{"formula": "Ni₂GaAl", "sg": "No. 123", "xc": "GGA-PBE", "mean atomic volume [A^3/atom]": 12.3}
{"formula": "Zn₂AlInP₂S₂", "sg": "No. 160", "case": "(1+1) SL", "xc": "GGA-PBEsol", "mean atomic volume [A^3/atom]": 21.2}
{"formula": "cubic perovskite BaTiO₃", "xc": "PET-OMAD-S (machine-learned potential)", "mean atomic volume [A^3/atom]": 12.6, "observed": "volume 12.89 Å³/atom (diffraction)"}
{"formula": "InAlAs2", "sg": "Pmc21", "xc": "PET-OMat-S (machine-learned potential)", "mean atomic volume [A^3/atom]": 26.4}
{"formula": "InGaAs₂", "sg": "No. 26", "xc": "GGA-PBEsol", "mean atomic volume [A^3/atom]": 25.3}
{"formula": "TaNbW4", "sg": "Cmmm", "case": "1 + 1 superlattice", "xc": "vdW-DF-C09", "mean atomic volume [A^3/atom]": 16.3}
{"formula": "PtPdTe₄", "sg": "No. 10", "xc": "PBE+D3(BJ)", "mean atomic volume [A^3/atom]": 24.1}
{"formula": "Pd₂SiGe", "sg": "No. 26", "case": "(3+3) SL", "xc": "PET-OMAD-S (machine-learned potential)", "mean atomic volume [A^3/atom]": 15.2}
{"formula": "HfZrSn2O8", "sg": "P-1", "case": "1 + 1 superlattice", "xc": "GGA-PBEsol", "mean atomic volume [A^3/atom]": 12.4}
{"formula": "MnNi6Co", "sg": "Amm2", "xc": "MEAM (force field)", "mean atomic volume [A^3/atom]": 11.1}
{"formula": "In₂BiSbSe₄", "sg": "No. 12", "xc": "PET-OMat-S (machine-learned potential)", "mean atomic volume [A^3/atom]": 28.8}
{"formula": "MnFeNi", "sg": "No. 107", "xc": "rVV10", "remark": "not the ground state", "mean atomic volume [A^3/atom]": 11.2}
{"formula": "half-Heusler TiNiSi", "xc": "PET-OMat-S (machine-learned potential)", "mean atomic volume [A^3/atom]": 14.5, "observed": "TiNiSi (Pnma): volume 13.19 Å³/atom (diffraction)"}
{"formula": "Zn₂SSe", "sg": "No. 26", "xc": "GGA-PBE", "mean atomic volume [A^3/atom]": 21.8}
{"formula": "Ca2SrMgSi2", "sg": "P21/c", "case": "2 + 2 superlattice", "xc": "PET-OMat-S+D3(BJ) (machine-learned potential)", "mean atomic volume [A^3/atom]": 25.7}
{"formula": "cubic SrTaO₃", "xc": "MACE-MPA-0 (machine-learned potential)", "mean atomic volume [A^3/atom]": 13.4}
{"formula": "TaTiRu₂Rh₂Co₂", "sg": "No. 47", "case": "(2+2) SL", "xc": "GGA-PBEsol", "mean atomic volume [A^3/atom]": 13.1}
{"formula": "MnCoRu₂O₆", "sg": "No. 146", "case": "(1+1) SL", "xc": "PET-OMat-S (machine-learned potential)", "remark": "not the ground state", "mean atomic volume [A^3/atom]": 10.8}
{"formula": "LiMg", "sg": "No. 164", "case": "(2+2) SL", "xc": "PET-OMAD-S (machine-learned potential)", "mean atomic volume [A^3/atom]": 21.3}
{"formula": "Fe₂Co₃Pt₃", "sg": "No. 115", "xc": "SevenNet-l3i5 (machine-learned potential)", "mean atomic volume [A^3/atom]": 12.9}
{"formula": "BaCaZr₂O₆", "sg": "No. 38", "xc": "MACE-MPA-0 (machine-learned potential)", "mean atomic volume [A^3/atom]": 15.1}
{"formula": "Ta₂NbVC₂", "sg": "No. 156", "case": "(2+2) SL", "xc": "SevenNet-0 (machine-learned potential)", "mean atomic volume [A^3/atom]": 13.5}
{"formula": "InGaSb₂", "sg": "No. 156", "case": "(3+3) SL", "xc": "GGA-PBEsol", "mean atomic volume [A^3/atom]": 31.4}
{"formula": "ZrSSe", "sg": "No. 156", "xc": "rev-vdW-DF2", "mean atomic volume [A^3/atom]": 23.8}
{"formula": "Sr₂TaSnO₆", "sg": "No. 123", "xc": "r²SCAN", "mean atomic volume [A^3/atom]": 13.6}
{"formula": "Ba3SrBiSb", "sg": "Pmmm", "case": "2 + 2 superlattice", "xc": "MACE-MPA-0 (machine-learned potential)", "mean atomic volume [A^3/atom]": 43.2}
{"formula": "TiAu", "sg": "P-6m2", "case": "3 + 3 superlattice", "xc": "EAM (force field)", "mean atomic volume [A^3/atom]": 17.6, "observed": "TiAu (Pm-3m): volume 17.23 Å³/atom (diffraction)"}
{"formula": "SiGe", "sg": "No. 119", "case": "(3+3) SL", "xc": "SevenNet-0 (machine-learned potential)", "mean atomic volume [A^3/atom]": 21.9}
{"formula": "zinc-blende AlAs", "xc": "PET-OMAD-S+D3(BJ) (machine-learned potential)", "mean atomic volume [A^3/atom]": 22.2, "observed": "volume 22.67 Å³/atom (diffraction)"}
{"formula": "CsLuSe₂", "sg": "No. 166", "xc": "r²SCAN", "mean atomic volume [A^3/atom]": 31.4}
{"formula": "TiNbRu₂", "sg": "No. 123", "xc": "GGA-PBEsol", "mean atomic volume [A^3/atom]": 14.7}
{"formula": "HfSeS", "sg": "P3m1", "case": "1 + 1 superlattice", "xc": "PBE+D3(BJ)", "mean atomic volume [A^3/atom]": 22.9}